DFT results

orthorhombic YSc4O(100) [Cmcm, no. 63] by r2SCAN => work function Φ 3.18 eV
hexagonal FeInO3 by r2SCAN => atomic volume 11.7 A^3/atom [observed: volume 11.67 Å³/atom (296 K, diffraction)]
rocksalt lead polonide by r2SCAN+rVV10 => calculated minimum direct energy gap 0.58 eV
tetragonal Co4Ni15Ge [P4/mmm, no. 123], interstitial Mg by r2SCAN (remark: with one Co atom pushed out of its site, with the framework broken) => single-atom magnesium binding energy in the host -3.38 eV